Simulation summary

r²SCAN run on triclinic Ag5In2 (No. 2) finished: volume per atom = 18.7 Å³ per atom
GGA-PBEsol run on hexagonal AuNiSn (No. 189) finished: volume per atom = 16.5 Å³ per atom
BEEF-vdW run on tetragonal CrRuFe2 (No. 123), +2.4% uniaxial deformation along [110], cell otherwise fixed (remark: doubtful) finished: average DOS within approximately ±0.2 eV of the Fermi level = 1.211 states/eV per atom, average Fermi velocity = 3.009 10⁵ m/s, electron spin polarization in an energy window around EF = -27.37 %, max. atomic spin moment ms = 2.272 μ_B, energy relative to the unstrained structure = 5.873 meV per atom, uniaxial normal stress (compression negative) = 6.223 GPa
r²SCAN run on Ba4Sr3MgGe4 (Pm), +2.25% biaxial strain in the (001) plane, other dimensions held (remark: doubtful: two programs disagree under PBEsol) finished: energy relative to the unstrained structure = 6.528 meV per atom
LDA run on TiO2 (P6222), started as P3221 finished: E_f = -3.17 eV/atom [experiment: TiO2 (P42/mnm): formation enthalpy -943.9 kJ/mol (298 K, CODATA review of thermochemical data)]
r2SCAN+SOC run on CuGa2Te4 (I-42m), started as Fmm2 finished: average DOS within approximately ±0.2 eV of the Fermi level = 0.463 states/eV per atom
HSE03 run on PbFBr, 2D slab finished: electron band mass = 0.43 mₑ
HSE run on monoclinic Mg3Cd2HgTe6 (No. 8), uniaxially strained by -1.5% along [100] finished: theoretical lowest direct band-gap energy E_dir = 1.781 eV, energy relative to the unstrained structure = 0.985 meV per atom, uniaxial normal stress (compression negative) = -0.577 GPa
r²SCAN run on Ti6ScInN2 (P4/mmm) (remark: doubtful: two programs disagree under PBEsol) finished: extinction coefficient κ (λ = 589 nm) = 2.608
GGA-PBEsol run on orthorhombic Co7Cu (No. 44) finished: E_f = 0.05 eV/atom
OFR2 run on Cu3AuAg2Zn8 (Pm), at 5 GPa finished: theoretical energy band gap = 0.00 eV
GGA-PBEsol run on hexagonal Hf4GaGeB2 (No. 187) finished: volume per atom = 16.9 Å³ per atom